First-principles data

In₃Rh₂ [P3̄m1], at 16 gigapascals by LDA → density of states within about 0.2 eV of the Fermi level 0.588 states/eV per atom
CuMoTi [P4/nmm] by r²SCAN → density of states within about 0.2 eV of the Fermi level 0.491 states/eV per atom, Drude plasma energy (mean over directions) 4.609 eV, Drude plasma energy (in the basal plane) 4.976 eV, Drude plasma energy (along c) 3.768 eV, resistivity times mean free path, ρλ (mean over directions) 11.58 10⁻¹⁶ Ω m², resistivity times mean free path, ρλ (in the basal plane) 10.04 10⁻¹⁶ Ω m²
MgMoO4 [P21/c] by HISS → volume 26.3 Å³ per atom [measured: MgMoO4 (C2/m): volume = 13.23 Å³/atom (293 K, diffraction)]
MgMnCo2 [P4/mmm], -2.25% biaxial strain in the (001) plane by r²SCAN (remark: without LO-TO splitting) → top optical phonon 302 cm⁻¹
InCuRu [P4/nmm] by PET-MAD-S 1.6 (machine-learned potential) → energy of formation 0.07 eV per atom
SrBrI [P4/nmm] by B3LYP → calculated band gap 5.19 eV [measured: SrBrI (Pnma): optical gap = 5.7 eV (78 K)]
Sn3Ge3Pb4 [R3m] by r²SCAN → volume 33.9 Å³ per atom
H₅NF₂ [Imm2] by rVV10 → energy of formation -1.12 eV per atom [measured: H5NF2 (solid, Pmna): formation enthalpy = -191.9 kcal/mol, or -1.04 eV/atom (single crystal, 298 K)]
Ca₃SrO₄ [Pm3̄m] by PBEsol+D3(BJ) → static permittivity 19.0
Hg₂PdRb₂Cl₈ [C2/m] by r²SCAN → shortest distance from Rb to its first shell of neighbours 3.373 Å, longest distance from Rb to its first shell of neighbours 3.668 Å
CuAg₂Mo₂ [I4mm], at 12 gigapascals by v2-sregTM → calculated band gap 0.00 eV
BTeF [P3m1] by PET-MAD-S 1.6+D3(BJ) (machine-learned potential) → elastic constant C44 8.83 GPa, Poisson's ratio (Hill average) 0.211
Zn₃MgO₄ [Amm2] by r²SCAN (remark: without LO-TO splitting) → top optical phonon 594 cm⁻¹
zinc-blende CdS [F4̄3m], strained +4.5% in shear between [001] and [110] by r²SCAN → lowest optical phonon at the zone centre (negative if imaginary) 226.8 cm⁻¹, mean electronic relative permittivity 5.516, long-wavelength refractive index (mean over directions) 2.349 [measured: unstrained CdS (hawleyite, F-43m): refractive index = 2.5 (at 589 nm); unstrained CdS (zincblende, F-43m): electronic permittivity = 5.27]
Al₃BN₂P₂ [P4̄m2] by sX-LDA → calculated smallest direct gap 0.797 eV
rock-salt CaO [Fm-3m], at 12 GPa by HSE → volume 12.7 Å³ per atom [measured: CaO (Fm-3m) at ambient pressure: volume = 13.97 Å³/atom (293 K, diffraction)]
ZnCd₇S₈ [P3m1] by SG4 → volume 24.1 Å³ per atom
TiGe3Te8 [P2] by r²SCAN → energy of formation -0.08 eV per atom
wurtzite AlP [P6₃mc], at 1 gigapascals by PBEsol+D3 → volume 20.2 Å³ per atom
Al₂Ga₂Sr₂TeS₇ [Cm], uniaxial strain ε = -1.2% along [100] by r²SCAN (remark: without LO-TO splitting) → top optical phonon 466 cm⁻¹
IrWTa₂ [Fm3̄m] by GGA-PBEsol → energy of formation -0.30 eV per atom
Cd₄MgSe₃Te₂ [R3m] by AM05 → calculated smallest direct gap 0.471 eV
HfCo3 [Pm-3m] by SCAN → volume 12.7 Å³ per atom
arsenopyrite-type RuAsS by r²SCAN → density 7.089 g/cm³, mean distance to the nearest neighbour 2.333 Å, lattice constant a 5.924 Å, lattice constant b 5.911 Å, lattice constant c 5.969 Å, β of the conventional cell 111.1 ° [measured: density = 7.08 g/cm³ (arsenopyrite type, 298 K, X-ray density), a = 5.945, b = 5.92, c = 6.025 Å (X-ray powder diffractometry, on the paper's own axes)]